the learned potential PET-OMATPES, at its own relaxed structure and not DFT's run on Ba2NiGe2P5 [C2, monoclinic] finished: volume after relaxation with a machine learning potential = 25.03 Å³ per atom, formation energy from a machine learning potential at its own optimized geometries = -0.495 eV per atom, ΔE_MLIP vs. competing phases (all phases MLIP-relaxed) = 249 meV atom⁻¹
the learned potential PET-OMATPES, at its own relaxed structure and not DFT's run on LaVF7 [Pmmn] finished: volume after relaxation with a machine learning potential = 12.82 Å³ per atom, formation energy from a machine learning potential at its own optimized geometries = -3.693 eV per atom, ΔE_MLIP vs. competing phases (all phases MLIP-relaxed) = 25 meV atom⁻¹
the learned potential PET-MAD, at its own relaxed structure and not DFT's run on ZrF4 [C2/m] finished: volume after relaxation with a machine learning potential = 12.24 Å³ per atom, formation energy from a machine learning potential at its own optimized geometries = -4.013 eV per atom, ΔE_MLIP vs. competing phases (all phases MLIP-relaxed) = 41 meV atom⁻¹ [observed: ZrF4 (P42/m): volume = 12.04 Å³/atom (293 K, diffraction); ZrF4 (monoclinic, C2/c): formation enthalpy = -1911.3 kJ/mol (298 K)]
the learned potential PET-OMATPES, at its own relaxed structure and not DFT's run on Sr2NiZnSb2 [P-6m2, hexagonal] finished: volume after relaxation with a machine learning potential = 26.90 Å³ per atom, formation energy from a machine learning potential at its own optimized geometries = -0.739 eV per atom, ΔE_MLIP vs. competing phases (all phases MLIP-relaxed) = 126 meV atom⁻¹